First-principles data

AlIn5P6 [#8], uniaxial [001] strain of +3% by SevenNet-0 (machine-learned potential) => volume 25.7 Å³ per atom
B2 CoFe [Pm-3m] by PBE => volume 11.6 Å³ per atom; vs observed: volume 11.66 Å³/atom (diffraction)
TiSe (titanium monoselenide) [#62] by PET-OMat-S (machine-learned potential) => volume 17.6 Å³ per atom; vs observed: volume 17.56 Å³/atom (diffraction)
Hf2N4Zr [#160] by PBEsol => volume 13.1 Å³ per atom
SeTe7W4 [#6] by PBE+D3(BJ) => volume 24.2 Å³ per atom
La3O6Y [#6], (001)-plane biaxial strain: -0.5% by r2SCAN => volume 15.6 Å³ per atom
As3In4Sb [#38] by PBEsol => volume 29.8 Å³ per atom
Mg2O5Zn3 [#44], (001)-plane biaxial strain: +0.5% by PBEsol => volume 11.9 Å³ per atom
WTiO4 [Cmmm], at 5 GPa by PET-OMAD-S (machine-learned potential) => volume 10.5 Å³ per atom
AlNbN2Br2 [Pm], +0.5% biaxial strain in the (100) plane by PBE+D3(BJ) => volume 17.4 Å³ per atom
AsGePd [#216] by LDA => volume 17.8 Å³ per atom
Na (sodium) [#12] by PW91 => volume 36.6 Å³ per atom; vs observed: Na (Im-3m): volume 39.49 Å³/atom (293 K, diffraction)
Mo2P4TaW [#38], (001)-plane biaxial strain: +1% by r2SCAN => volume 15.0 Å³ per atom
Cu2Al2SSe3 [C2] by LDA => volume 20.0 Å³ per atom
C3GeSi4 [#8], uniaxial [100] strain of -4.5% by MACE-MPA-0 (machine-learned potential) => volume 12.7 Å³ per atom
B2GaInN4 [#156] by PET-OMAD-S (machine-learned potential) => volume 9.5 Å³ per atom